Comparing methods with experiment: lattice constant c

Cu3FeS4 (I-42m). Calculations give 10.14 Å with DFT-PBEsol and 10.35 Å with DFT (r2SCAN). Measurements give 10.46 Å (powder X-ray diffraction).

C36 NbCo2. Calculations give 15.34 Å with DFT-PBEsol and 15.4 Å with DFT (r2SCAN). Measurements give 15.46 Å (C36).

Rb2CdF4 (I4/mmm). Calculations give 13.9 Å with DFT (r2SCAN) and 14 Å with hybrid DFT (HSE06). Experiment gives 13.98 Å (K2NiF4 type).

D024 HfPt3. Calculations give 9.257 Å with DFT (r2SCAN). In the lab it is 9.208 Å (DO24).

L11 PtCu (R-3m). Calculations give 12.96 Å with DFT-PBE, 12.76 Å with DFT-PBEsol and 12.79 Å with DFT (r2SCAN). Measurements give 12.9 Å (L1_1 (rhombohedral, ordered)).

ThFe2Ge2 (I4/mmm). Calculations give 9.763 Å with DFT (r2SCAN) and 9.737 Å with DFT-PBEsol. Measurements give 10.222 Å (X-ray powder diffraction).

NdFe12B6 (R-3m). Calculations give 7.455 Å with DFT-PBE. Measurements give 7.541 Å (SrNi12B6 type, metastable), 7.549 Å (SrNi12B6 type, 298 K, metastable, impurity phase present) and 7.545 Å (SrNi12B6 type, metastable hexagonal phase).

K2OsO2Cl4 (I4/mmm). Calculations give 8.849 Å with hybrid DFT (HSE06). Measurements give 8.752 Å (diffraction) and 8.77 Å (S1_2).

HoCo4B4 (P42/nmc). Calculations give 6.96 Å with DFT-PBE. Measurements give 7.003 Å (298 K).

VFeO3 (R-3). Calculations give 13.97 Å with PBE+U. Experiment gives 13.735 Å (ilmenite).

NaSr3TaO6 (R-3c). Calculations give 11.58 Å with DFT (r2SCAN). Measurements give 11.611 Å (single crystal, single-crystal X-ray diffraction).

BaFCl (P4/nmm). Calculations give 7.158 Å with DFT-PBEsol and 7.081 Å with DFT (LDA). Experiment gives 7.225 Å and 7.225 Å (PbFCl type).

CsZn4As3 (P4/mmm). Calculations give 10.69 Å with DFT (r2SCAN) and 10.73 Å with hybrid DFT (HSE06). In the lab it is 10.571 Å (200 K, diffraction).

HoCu2Si2 (I4/mmm). Calculations give 9.882 Å with DFT-PBEsol. In the lab it is 9.972 Å (ThCr2Si2 type, powder, 300 K, X-ray diffraction) and 9.971 Å (293 K, neutron powder diffraction).

NaNbSe2 (P63/mmc). Calculations give 15.01 Å with DFT-PBE and 14.89 Å with DFT-PBEsol. Measurements give 15.366 Å (diffraction).

RbAlF4 (P4/mbm). Calculations give 6.29 Å with DFT (r2SCAN) and 6.292 Å with DFT-PBEsol. In the lab it is 6.291 Å (diffraction), 6.283 Å (TlAlF4-related) and 6.282 Å (diffraction).